Calculated properties

| compound | space group | system | method | volume [Å³ per atom] | lab value |
|---|---|---|---|---|---|
| HgBe3S3Se | R3m | - | B3LYP | 18 | - |
| MgBi2O6 | P42/mnm | - | GGA-PBEsol | 13 | - |
| InOs2Ta | Fm-3m | - | MACE-MPA-0 (machine-learned potential) | 16 | - |
| LaScMo10 | I4/mmm | - | GGA-PBEsol | 17 | - |
| Al2GaN3 | P-3m1 | P = 4 GPa | GGA-PBEsol | 9 | - |
| LuLiS2 | R-3m | - | r²SCAN | 19 | - |
| Mo2Si | I4/mcm | - | r2SCAN-L | 15 | - |
| Au4Mn | I4/m | - | HISS | 17 | - |
| Pt7Zn | Fm-3m | - | GFN1-xTB (tight binding) | 17 | - |
| HfSnO4 | I41/a | - | r²SCAN | 11 | - |
| AlGaB2N4 | Cm | -2.4% (100) biaxial strain | r²SCAN | 8 | - |
| In4BPSb4 | R3m | - | HSE | 30 | - |
| Mg2STe | P3m1 | at 1 GPa | GGA-PBEsol | 27 | - |
| lithium metagallate | R-3m | - | r²SCAN | 11 | LiGaO2 (Pna21): volume 10.75 Å³/atom (diffraction) |
| ordered Hf0.75Zr0.25 | P-6m2 | - | r²SCAN | 23 | - |
| Rh5Mo3 | Amm2 | - | PET-MAD-S 1.6 (machine-learned potential) | 14 | - |
| Al4P2AsSb | Amm2 | -0.75% biaxial strain in the (001) plane | GGA-PBEsol | 23 | - |
| CdInSb | P6_3mc | - | PET-MAD-S 1.6 (machine-learned potential) | 28 | - |
| Nb3TaC2P2 | P3m1 | - | GGA-PBEsol | 13 | - |
| Ru4La4Si3Ge | I4mm | P = 0.5 GPa | GGA-PBEsol | 21 | - |
| TiLi2K2S4 | C222 | - | SevenNet-0 (machine-learned potential) | 25 | - |
| ordered ZnS0.8Te0.2 | R3m | - | r²SCAN | 21 | - |
| half-Heusler SnPdHf | F-43m | P = 1.5 GPa | GGA-PBEsol | 21 | SnPdHf (F-43m) at ambient pressure: volume 20.83 Å³/atom (diffraction) |
| ordered AlP0.25As0.75 | R3m | -1% (0001) biaxial strain | r²SCAN | 22 | - |
| In4AgNi | P4/mmm | - | SevenNet-l3i5 (machine-learned potential) | 23 | - |
| GaZnRhMg | F-43m | - | r2SCAN+SOC | 15 | - |
| Sc2CoAg | P4/mmm | at 6 GPa | MACE-MPA-0 (machine-learned potential) | 17 | - |
| L12 SnPd3 | Pm-3m | -0.75% (111) biaxial strain | PET-OMAD-S (machine-learned potential) | 16 | unstrained SnPd3 (Pm-3m): volume 15.61 Å³/atom (diffraction) |
| AcHgO6I | P312 | -3% biaxial strain in the (0001) plane | r2SCAN+D3(BJ) | 15 | - |
| SnHgAg2STe3 | Cm | P = 2 GPa | CAM-B3LYP+SOC | 31 | - |
| AuIr2Ti | P4/mmm | - | SCAN+rVV10 | 14 | - |
| wolframite-type magnesium molybdate | - | -1.2% (001) biaxial strain | GGA-PBEsol | 11 | unstrained MgMoO4 (C2/m): volume 13.23 Å³/atom (293 K, diffraction) |